Relaxed structures from a DFT study of S on O's site in SnO2 (P42/mnm); neutral

They can include metastable forms, forms that only their symmetry keeps from distorting, and reference structures, such as a clean host or a free molecule. Many lattices were held, and may come from another functional.

A supercell with the defect (47 O, 1 S and 24 Sn atoms), relaxed in r2SCAN:
72
Lattice="9.5296 0 0 0 9.5296 0 0 0 9.6208" pbc="T T T"
Sn 4.757 0.022 0
S 1.707 1.081 0
O 6.258 1.437 0
O 8.08 3.298 0
O 3.318 3.392 0
Sn 4.764 4.793 0
Sn 9.523 4.768 0
O 1.469 6.203 0
O 6.213 6.184 0
O 7.936 7.982 0
O 3.319 8.059 0
Sn 9.284 9.379 0
O 8.538 0.884 1.623
Sn 7.131 2.386 1.612
O 5.674 3.839 1.615
O 0.941 3.869 1.612
O 3.845 5.705 1.625
O 8.591 5.688 1.606
Sn 2.364 7.146 1.608
Sn 7.095 7.102 1.633
O 0.785 8.466 1.624
O 5.666 8.575 1.602
O 3.995 1.042 1.65
Sn 2.481 2.504 1.688
Sn 4.788 0.006 3.214
O 1.477 1.448 3.198
O 6.256 1.453 3.235
O 8.083 3.316 3.197
Sn 0.003 4.776 3.212
Sn 4.779 4.785 3.225
O 1.484 6.201 3.226
O 6.229 6.207 3.236
O 3.275 8.12 3.191
O 8.037 8.08 3.204
Sn -0.001 9.522 3.202
O 3.313 3.361 3.289
O 3.851 0.934 4.81
O 8.635 0.935 4.81
Sn 2.346 2.34 4.81
Sn 7.177 2.395 4.81
O 0.904 3.817 4.81
O 5.712 3.851 4.81
O 3.875 5.745 4.81
O 8.61 5.701 4.81
Sn 2.392 7.169 4.81
Sn 7.165 7.165 4.81
O 0.909 8.593 4.811
O 5.672 8.58 4.811
O 3.313 3.361 6.332
Sn 4.788 0.005 6.407
O 1.477 1.448 6.422
O 6.254 1.454 6.386
O 8.083 3.316 6.424
Sn 0.003 4.777 6.409
Sn 4.779 4.784 6.396
O 1.482 6.202 6.395
O 6.229 6.207 6.385
O 3.276 8.119 6.429
O 8.037 8.08 6.417
Sn 9.529 9.522 6.418
Sn 2.48 2.504 7.932
O 8.536 0.883 7.998
O 3.991 1.04 7.97
Sn 7.131 2.386 8.009
O 5.674 3.84 8.006
O 0.94 3.869 8.008
O 3.845 5.705 7.995
O 8.591 5.688 8.015
Sn 2.364 7.146 8.012
Sn 7.095 7.102 7.988
O 0.787 8.468 7.997
O 5.666 8.576 8.019

A supercell with the defect (127 O, 1 S and 64 Sn atoms), relaxed in r2SCAN:
192
Lattice="-9.5296 -9.5296 0 9.5296 -9.5296 0 0 -9.5296 12.8278" pbc="T T T"
O -1.433 -15.775 0
O 3.319 -15.681 0
Sn -4.774 -14.279 0
Sn 0.004 -14.29 0
O -3.301 -12.844 0
O 1.463 -12.838 0
O 7.931 -11.08 0
O -6.212 -10.989 0
O -1.451 -10.987 0
O 3.308 -10.996 0
Sn 9.284 -9.687 0
Sn -4.768 -9.498 0
Sn 0.001 -9.528 0
Sn 4.757 -9.538 0
S -7.841 -8.429 0
O -3.278 -8.075 0
O 1.46 -8.073 0
O 6.223 -8.085 0
O -1.471 -6.21 0
O 3.307 -6.214 0
Sn -4.757 -4.755 0
Sn -0.01 -4.766 0
O -3.328 -3.336 0
O 1.458 -3.32 0
O -1.006 -18.187 1.626
Sn -2.396 -16.672 1.606
O -3.842 -15.213 1.596
O 0.946 -15.187 1.62
O -5.692 -13.357 1.604
O -0.929 -13.371 1.602
O 3.845 -13.368 1.626
Sn 7.096 -11.959 1.643
Sn -7.165 -11.91 1.604
Sn -2.384 -11.909 1.598
Sn 2.382 -11.914 1.609
O -8.74 -10.584 1.629
O -3.843 -10.462 1.596
O 0.926 -10.457 1.603
O 5.671 -10.473 1.61
O -0.916 -8.597 1.603
O 3.84 -8.603 1.6
Sn -2.383 -7.146 1.611
Sn 2.381 -7.144 1.598
O -3.85 -5.693 1.625
O 0.92 -5.689 1.601
O -0.939 -3.842 1.608
Sn 2.479 -16.56 1.707
O -5.548 -8.498 1.658
Sn -0.001 -19.063 3.21
O -3.326 -17.589 3.211
O 1.475 -17.597 3.236
O -1.451 -15.757 3.201
Sn -4.766 -14.288 3.201
Sn -0.005 -14.286 3.214
Sn 4.78 -14.278 3.235
O -8.051 -12.86 3.217
O -3.305 -12.838 3.201
O 1.458 -12.834 3.216
O 6.218 -12.846 3.248
O -6.244 -10.953 3.193
O -1.459 -10.983 3.202
O 3.305 -10.983 3.211
O 8.04 -10.988 3.219
Sn -4.737 -9.53 3.216
Sn 0 -9.528 3.204
Sn 4.76 -9.527 3.209
O -3.264 -8.085 3.23
O 1.461 -8.073 3.197
O -1.456 -6.209 3.21
O 3.308 -6.215 3.196
Sn 0.003 -4.761 3.209
O 3.32 -15.703 3.304
O 0.917 -19.989 4.816
O -0.923 -18.134 4.813
O 3.852 -18.125 4.819
Sn -2.381 -16.676 4.807
O -3.837 -15.215 4.801
O 0.922 -15.221 4.818
O 5.699 -15.216 4.83
O -5.68 -13.354 4.803
O -0.924 -13.365 4.812
O 3.851 -13.351 4.832
O 8.608 -13.362 4.815
Sn -7.143 -11.903 4.806
Sn -2.382 -11.914 4.801
Sn 2.384 -11.907 4.816
Sn 7.155 -11.899 4.833
O -3.843 -10.464 4.817
O 0.922 -10.458 4.806
O 5.684 -10.454 4.815
O -0.913 -8.598 4.81
O 3.837 -8.6 4.807
Sn -2.369 -7.14 4.819
Sn 2.384 -7.143 4.791
O 0.921 -5.695 4.809
Sn 2.367 -16.695 4.856
O -1.457 -20.509 6.431
O 3.301 -20.503 6.409
Sn -4.764 -19.052 6.411
Sn -0.001 -19.061 6.42
Sn 4.765 -19.052 6.417
O -3.299 -17.602 6.41
O 1.456 -17.611 6.444
O -6.226 -15.746 6.393
O -1.452 -15.747 6.405
O 3.304 -15.747 6.434
O 8.078 -15.747 6.423
Sn -9.524 -14.29 6.411
Sn -4.762 -14.291 6.401
Sn 0.005 -14.29 6.416
Sn 4.767 -14.291 6.427
O -8.067 -12.835 6.409
O -3.3 -12.836 6.404
O 1.462 -12.835 6.419
O 6.229 -12.837 6.424
O -1.457 -10.98 6.397
O 3.302 -10.973 6.419
Sn -0.001 -9.532 6.408
O -3.299 -8.073 6.418
O 1.456 -8.082 6.384
O -0.924 -22.895 8.016
Sn -2.382 -21.444 8.027
Sn 2.384 -21.436 8.011
O -3.843 -19.994 8.011
O 0.922 -19.987 8.022
O -5.678 -18.124 8.009
O -0.913 -18.127 8.017
O 3.837 -18.129 8.021
Sn -7.162 -16.695 7.971
Sn -2.368 -16.669 8.009
Sn 2.383 -16.672 8.036
Sn 7.148 -16.677 8.021
O -8.607 -15.221 8.01
O -3.83 -15.216 7.998
O 0.921 -15.224 8.019
O 5.693 -15.215 8.027
O -5.678 -13.35 7.996
O -0.921 -13.362 8.013
O 3.85 -13.354 8.025
Sn -2.374 -11.898 7.994
Sn 2.386 -11.903 8.022
O -3.846 -10.454 8.013
O 0.917 -10.459 8.012
O -0.923 -8.605 8.015
O -6.21 -15.703 9.524
Sn -0.005 -23.816 9.614
O -3.304 -22.368 9.627
O 1.458 -22.364 9.612
O -1.459 -20.513 9.625
O 3.305 -20.512 9.617
Sn -4.737 -19.06 9.611
Sn 0 -19.057 9.623
Sn 4.76 -19.057 9.619
O -8.054 -17.596 9.592
O -3.264 -17.615 9.597
O 1.461 -17.602 9.631
O 6.203 -17.589 9.617
O 8.079 -15.757 9.627
O -1.456 -15.738 9.618
O 3.308 -15.745 9.632
Sn -4.749 -14.278 9.593
Sn 0.003 -14.29 9.619
Sn 4.764 -14.288 9.627
O 1.478 -12.859 9.611
O -3.311 -12.846 9.58
O -1.489 -10.988 9.609
O 3.286 -10.953 9.634
Sn 0 -9.533 9.618
Sn -7.05 -16.561 11.121
O 0.946 -24.717 11.208
O -0.929 -22.9 11.226
O 3.845 -22.897 11.202
Sn -2.384 -21.438 11.23
Sn 2.382 -21.444 11.219
O -3.843 -19.992 11.232
O 0.926 -19.986 11.225
O 5.671 -20.003 11.218
O 8.524 -18.186 11.202
O -0.916 -18.126 11.225
O 3.84 -18.132 11.228
O -5.547 -18.027 11.169
Sn -2.383 -16.676 11.217
Sn 2.381 -16.673 11.23
Sn 7.133 -16.673 11.222
O -3.85 -15.223 11.203
O 0.92 -15.219 11.226
O 5.687 -15.213 11.232
O -0.939 -13.371 11.219
O 3.837 -13.357 11.223
Sn -2.433 -11.959 11.185
Sn 2.365 -11.91 11.224
O 0.79 -10.584 11.199

A supercell with the defect (47 O, 1 S and 24 Sn atoms), relaxed in HSE06:
72
Lattice="9.5124 0 0 0 9.5124 0 0 0 9.5805" pbc="T T T"
Sn 4.747 0.025 0
S 1.707 1.081 0
O 6.245 1.442 0
O 8.066 3.294 0
O 3.314 3.385 0
Sn 4.756 4.787 0
Sn 9.505 4.763 0
O 1.464 6.199 0
O 6.2 6.179 0
O 3.311 8.047 0
O 7.927 7.969 0
Sn 9.268 9.365 0
O 8.524 0.884 1.615
O 3.982 1.035 1.643
Sn 7.119 2.385 1.605
O 5.666 3.838 1.608
O 0.939 3.868 1.605
O 3.837 5.695 1.618
O 8.575 5.679 1.599
Sn 2.36 7.137 1.602
Sn 7.082 7.092 1.626
O 0.79 8.462 1.619
O 5.657 8.566 1.595
Sn 2.474 2.503 1.681
Sn 4.779 0.009 3.2
O 1.472 1.453 3.188
O 6.243 1.457 3.22
O 8.069 3.311 3.184
Sn 0.003 4.771 3.199
Sn 4.77 4.779 3.211
O 1.478 6.196 3.212
O 6.216 6.202 3.222
O 3.273 8.102 3.18
O 8.024 8.065 3.191
Sn 0 9.509 3.189
O 3.308 3.354 3.272
O 3.843 0.933 4.79
O 8.617 0.932 4.79
Sn 2.343 2.339 4.79
Sn 7.162 2.392 4.79
O 0.905 3.818 4.79
O 5.7 3.849 4.79
O 3.865 5.732 4.79
O 8.593 5.692 4.79
Sn 2.387 7.157 4.79
Sn 7.152 7.155 4.79
O 0.909 8.584 4.79
O 5.665 8.573 4.791
O 3.308 3.354 6.309
Sn 4.779 0.008 6.381
O 1.472 1.453 6.392
O 6.242 1.457 6.361
O 8.069 3.311 6.396
Sn 0.003 4.771 6.382
Sn 4.77 4.779 6.37
O 1.477 6.197 6.369
O 6.216 6.202 6.359
O 3.273 8.101 6.401
O 8.024 8.065 6.39
Sn -0.001 9.508 6.391
O 3.979 1.033 7.937
Sn 2.473 2.503 7.899
O 8.523 0.883 7.965
Sn 7.119 2.385 7.976
O 5.666 3.838 7.973
O 0.938 3.868 7.976
O 3.837 5.695 7.963
O 8.575 5.679 7.981
Sn 2.36 7.137 7.979
Sn 7.082 7.092 7.954
O 0.792 8.464 7.962
O 5.658 8.566 7.987

A supercell with the defect (47 O, 1 S and 24 Sn atoms), relaxed in PBEsol:
72
Lattice="9.5435 0 0 0 9.5435 0 0 0 9.6478" pbc="T T T"
Sn 4.768 0.024 0.001
S 1.772 1.02 0
O 6.284 1.432 0
O 8.082 3.312 0
O 3.306 3.408 0
Sn 4.766 4.807 0
Sn 9.53 4.782 0
O 1.474 6.214 0
O 6.231 6.193 0
O 7.943 8.007 0
O 3.333 8.059 0
Sn 9.293 9.415 0
O 8.567 0.907 1.629
Sn 7.138 2.397 1.617
O 5.673 3.846 1.617
O 0.926 3.867 1.612
O 3.854 5.719 1.631
O 8.609 5.705 1.612
Sn 7.105 7.116 1.638
Sn 2.366 7.16 1.613
O 0.78 8.482 1.627
O 5.669 8.588 1.608
O 4.019 1.057 1.654
Sn 2.476 2.508 1.687
Sn 4.795 0.01 3.223
O 1.485 1.449 3.206
O 6.275 1.454 3.244
O 8.085 3.331 3.207
Sn 0.003 4.786 3.221
Sn 4.783 4.793 3.233
O 1.493 6.208 3.234
O 6.244 6.216 3.246
O 3.272 8.139 3.201
O 8.041 8.101 3.212
Sn 0.001 9.539 3.212
O 3.305 3.371 3.294
O 3.862 0.941 4.824
O 8.655 0.943 4.824
Sn 2.347 2.345 4.824
Sn 7.187 2.402 4.824
O 0.897 3.822 4.824
O 5.709 3.855 4.824
O 8.629 5.717 4.824
O 3.885 5.757 4.824
Sn 2.396 7.181 4.824
Sn 7.175 7.18 4.824
O 0.904 8.604 4.824
O 5.673 8.593 4.824
Sn 4.795 0.009 6.425
O 1.484 1.45 6.441
O 6.271 1.457 6.405
O 8.086 3.331 6.441
O 3.305 3.37 6.354
Sn 0.002 4.787 6.427
Sn 4.783 4.793 6.415
O 1.491 6.21 6.414
O 6.244 6.215 6.402
O 3.274 8.136 6.447
O 8.042 8.101 6.436
Sn 0 9.539 6.436
O 8.565 0.905 8.019
O 4.012 1.052 7.995
Sn 7.139 2.397 8.031
Sn 2.473 2.508 7.96
O 5.674 3.847 8.031
O 0.925 3.868 8.036
O 3.854 5.719 8.017
O 8.609 5.705 8.036
Sn 7.104 7.116 8.01
Sn 2.366 7.16 8.035
O 0.784 8.486 8.022
O 5.669 8.589 8.041
